1. MgZnO2 (space group P3m1, #156), uniaxial strain ε = -1.5% along [11-20]: PBEsol E_strained − E_unstrained 1.076 meV/atom, axial stress under uniaxial loading (tensile positive) -1.848 GPa
2. palladium (space group Fm-3m, #225), (110) biaxial strain, ε = -1%: GFN1-xTB (tight binding) V/N 15.8 A^3/atom [observed: unstrained Pd (Fm-3m): volume = 14.75 Å³/atom (diffraction)]
3. wurtzite gallium nitride: rev-vdW-DF2 V/N 11.6 A^3/atom [observed: volume = 11.52 Å³/atom (diffraction)]
4. Nb6Mn16Ge7 (space group Fm-3m): PBE net spin moment 0.31 μB per atom
5. SrLaCuO4 (space group Cmmm), -2.4% biaxial strain in the (001) plane: r²SCAN d_max from La to its first coordination shell 2.778 angstrom, ε_⊥ (normal to the (001) plane) 2.296 %
6. hcp lithium, +1.8% shear, axes [11-20] and [1-100]: MEAM (force field) E_strained − E_unstrained 0.094 meV/atom, shear stress τ 0.079 GPa
7. low cristobalite (silica), (001) biaxial strain, ε = -1.5%: PBEsol (remark: without LO-TO splitting) highest-frequency Γ mode without LO–TO splitting 1178 cm-1 [observed: unstrained SiO2 (P41212): highest zone-centre phonon = 1196 cm⁻¹ (powder, infrared spectroscopy)]
8. titanium dioxide (space group P3_221, #154): HSE03 computed energy gap 4.71 eV [observed: TiO2 (anatase, I41/amd): band gap = 3.2 eV (bulk value)]
9. Nd2Zn3Tl3 (space group Pmmm, #47), (010) biaxial strain, ε = -0.8%: PBE density of states within about 0.2 eV of the Fermi energy 1.261 states/eV per atom, spin polarization near the Fermi level 42.14 %, maximum atom-resolved spin moment 3.173 Bohr magnetons, E_strained − E_unstrained 0.704 meV/atom, mean in-plane normal stress in the tension-positive convention -0.555 GPa
10. TaVCo2 (space group P4/mmm): PET-OMat-S (machine-learned potential) compression modulus 190 GPa
11. antiperovskite Ca3SnO: PBE frequency of the lowest Γ-point optical mode (negative values denote imaginary frequencies) 109.1 cm-1
12. GaAlN2 (space group P3m1, #156), (11-20) biaxial strain, ε = -1%: PBE+D3 (remark: without LO-TO splitting) highest-frequency Γ mode without LO–TO splitting 715 cm-1
13. Sn2Cd2S3Te, 2D sheet: LDA density of states within about 0.2 eV of the Fermi energy 0.203 states/eV per atom
14. BaSrTa2O6 (space group Amm2, #38): PBEsol density 8.536 g cm⁻³, average nearest-neighbor distance ⟨d_NN⟩ 2.164 angstrom, unit-cell parameter a 7.715 angstrom, b-axis lattice constant 3.162 angstrom, cell parameter along the c axis 10.89 angstrom, average of the 6 shortest interatomic distances from the Ta site 2.064 angstrom
15. TiFe6Ge6 (space group P6/mmm, #191): PBE density of states within about 0.4 eV of the Fermi energy 0.891 states/eV per atom, spin polarization near the Fermi level -17.48 %, maximum atom-resolved spin moment 1.874 Bohr magnetons [observed: ordered moment = 1.68 μB (for Fe, 2 K, powder neutron diffraction)]
16. B2AsSb (space group P-4m2, #115), (001) biaxial strain, ε = -1%: PBE computed minimum direct band gap 0.975 eV
17. Hf2Zr3O10 (space group R-3m), +2% biaxial strain in the (0001) plane: PBEsol directionally averaged hole effective mass (harmonic mean) 0.708 m_e, E_strained − E_unstrained 7.632 meV/atom, mean in-plane normal stress in the tension-positive convention 5.834 GPa
18. Tl4Ga4S3Se5 (space group P3m1, #156), (0001) biaxial strain, ε = -1%: PBE+D3(BJ) computed minimum direct band gap 0.249 eV
19. La2ScAlO6 (space group P4/mmm, #123), at 2 GPa: PBE directionally averaged hole effective mass (harmonic mean) 0.764 m_e
20. Ga2TeSe (space group P-3m1, #164), +3.6% biaxial strain in (0001), no Poisson relaxation: PBE+D3(BJ) E_strained − E_unstrained 19.17 meV/atom, mean in-plane normal stress in the tension-positive convention 3.010 GPa
21. MgZn (space group P63/mmc), +1% biaxial strain in the (0001) plane: CHGNet 0.3.0 (machine-learned potential) V/N 18.4 A^3/atom
22. Ga4P3Sb (space group Amm2, #38): PBEsol+D3(BJ) (remark: doubtful: the gap is so narrow that the bands may be crossed or inverted) computed minimum direct band gap 0.076 eV
23. Sn2NCl (space group R-3m, #166): PBE density of states within about 0.2 eV of the Fermi energy 0.217 states/eV per atom, Fermi velocity averaged over the Fermi surface 5.257 10⁵ m/s
24. YRu3Si2 (space group P6/mmm, #191), (11-20) biaxial strain, ε = -0.5%: LDA V/N 15.4 A^3/atom